Simulation summary

Formula & Symmetry & System & Functional & Remark & Result & lab value \\
\hline
Heusler Co2MnGe & - & +1.5% biaxial strain in the (001) plane & LDA & - & volume 11 Å³ per atom & - \\
CoAg4Cu3 & P3m1 & - & r²SCAN & - & density of states within about 0.2 eV of the Fermi level 0.381 states/eV per atom; spin polarisation near the Fermi level -27.72 %; largest spin moment on one atom 2.061 μB & - \\
SnTaZrS6 & Cm, No. 8 & +1% biaxial strain in the (001) plane & r2SCAN+D3(BJ) & - & density of states within about 0.2 eV of the Fermi level 0.263 states/eV per atom; energy relative to the unstrained cell 1.051 meV/atom; mean in-plane stress, positive in tension 0.800 GPa & - \\
Ru7Ir & Fm-3m, No. 225 & - & r²SCAN & - & volume 14 Å³ per atom & - \\
Zr4TiMg5 & P4/mmm & - & PBEsol & - & volume 21 Å³ per atom & - \\
Pd3Pt & Cmmm, No. 65 & - & HSE06 & - & density of states within about 0.2 eV of the Fermi level 1.182 states/eV per atom; mean Fermi velocity 3.589 10⁵ m/s; shear modulus (Hill average) 40.73 GPa; Young's modulus (Hill average) 114.5 GPa; Poisson's ratio (Hill average) 0.406; longitudinal speed of sound in a polycrystal 4.230 km/s & - \\
CoUBa2S6 & Fm-3m, No. 225 & - & r2SCAN+SOC & - & largest spin moment on one atom 1.182 μB; largest orbital moment on one atom, in size 0.511 μB & - \\
Al2Ga2NSb3 & C2, No. 5 & - & PBEsol & - & formation energy -0.2 eV per atom & - \\
Ti2Se5S & Pm, No. 6 & - & GAM & - & density of states within about 0.2 eV of the Fermi level 0.111 states/eV per atom & - \\
In3B3N4P2 & Amm2, No. 38 & at 5 GPa & vdW-DF-cx & - & calculated band gap 0.0 eV & - \\
CuRu8 & I4/mmm, No. 139 & - & HSE12 & - & calculated band gap 0.0 eV & - \\
CB4Cl6O & R3m & +4.5% shear strain between [11-20] and [0001] & PET-OMAD-S+D3(BJ) (machine-learned potential) & - & energy relative to the unstrained cell 0.204 meV/atom; shear stress 0.103 GPa & - \\
K2VCl5Br & I4mm & - & r²SCAN & - & volume 26 Å³ per atom & - \\
C6H17BiN2O5 & P-1, No. 2 & - & PBEsol+D3(BJ) & doubtful & hole mass (harmonic mean over directions) 7.515 m_e & - \\
Nb2O5 & Pmma & - & HSE06 & - & calculated smallest direct gap 3.386 eV & Nb2O5 (orthorhombic T-phase, Pbam): band gap = 3.42 eV (powder, UV-vis spectroscopy) \\
LaBr3 & P63/mmc, No. 194 & - & r²SCAN & - & volume 29 Å³ per atom & LaBr3 (P63/m): volume = 30.98 Å³/atom (diffraction) \\
LuTaSe4 & P2/c & - & PBEsol & - & mean electron effective mass 1.29 electron masses & - \\
Mg2HgSe2Te & Cmc21 & - & PET-MAD-S 1.6 (machine-learned potential) & - & shear modulus (Hill average) 15.77 GPa; Young's modulus (Hill average) 42.15 GPa; Poisson's ratio (Hill average) 0.337; longitudinal speed of sound in a polycrystal 3.574 km/s; transverse speed of sound in a polycrystal 1.773 km/s; elastic Debye temperature 191.7 K & - \\
Al2Cr5CN2 & R-3m, No. 166 & no spin & LDA & doubtful: it includes the strain energy of another functional's geometry & energy relative to the ferromagnetic start 2.73 meV per Cr atom & - \\
Ni & - & - & PBEsol & - & net magnetic moment 0.6 μB per atom & saturation moment per atom = 0.62 μB (experimental value quoted from the CRC Handbook) \\
SnHg3Se3Te & Amm2, No. 38 & - & HSE06 & - & calculated band gap 0.0 eV & - \\
SnS & Imm2, No. 44 & -1% uniaxial strain along [001] & vdW-DF3-opt1 & - & energy relative to the unstrained cell 0.499 meV/atom; uniaxial stress, positive in tension -0.636 GPa & - \\
Ti2Fe7 & Fmmm & - & EAM (force field) & - & volume 13 Å³ per atom & - \\
In3Hg2Li3Se8 & P-4, No. 81 & - & r²SCAN & - & mean electron effective mass 0.16 electron masses & - \\